Simulation summary

Crystal & Symmetry & Case & Method & Mean atomic volume [Å^3/atom] & expt. \\
\hline
Ca$_2$CoRu$_3$B$_4$ & No. 115 & - & DFT (r2SCAN) & 15 & - \\
CoWO4·H2O & C2/c & - & r²SCAN+U & 12 & - \\
(CH$_4$O)(Cl$_2$) & No. 4 & - & DFT (r2SCAN) & 16 & - \\
Tm3NiGe5 & R32 & - & DFT-PBE & 20 & - \\
K3As7 & P-3 & - & DFT-PBE & 36 & - \\
Pa$_2$O$_5$ (protactinium pentoxide) & No. 166 & - & DFT (r2SCAN) & 11 & - \\
La4Fe3O12 & P2/m & - & r²SCAN+U & 12 & - \\
VCl5 & C2/m & - & r²SCAN+D4 & 24 & - \\
CaLu2Te4 & C2/m & - & r²SCAN+rVV10 & 33 & - \\
Cu2WSe4 & I-42m & - & optB86b-vdW & 24 & - \\
MgTi$_2$Cu$_2$P$_4$ & No. 164 & - & DFT (r2SCAN) & 16 & - \\
Ag$_3$PO$_4$ (silver phosphate) & No. 8 & - & DFT (r2SCAN) & 14 & Ag3PO4 (P-43n): volume 13.68 Å³/atom (diffraction) \\
Pb3Ta2Se3 & P-6m2 & no spin & DFT (r2SCAN) & 25 & - \\
LiGdPb & No. 186 & - & DFT (r2SCAN) & 24 & - \\
rhombohedral antimony triiodide & - & - & r²SCAN+D4 & 42 & volume 42.20 Å³/atom (diffraction) \\
RbTaO$_3$ (rubidium tantalate) & No. 148 & - & r²SCAN+rVV10 & 16 & RbTaO3 (C2/m): volume 16.53 Å³/atom (diffraction) \\